According to DFT (PBE), BeO [P63/mmc] (no spin) has a mean atomic volume of 9.6 Å3/atom. Experimentally, BeO (P63mc) has a volume of 6.90 Å³/atom (diffraction).
At the DFT (PBE) level, AlGa3Zr [P4/mmm] shows a bulk modulus B of 85 GPa.
According to r2SCAN+rVV10, OsOF2 [Cmc21] has a calculated minimum vertical gap between the valence and conduction bands of 0.65 eV.
According to r2SCAN+rVV10, PdI3Cl [Cc] has a mean atomic volume of 32.5 Å3/atom.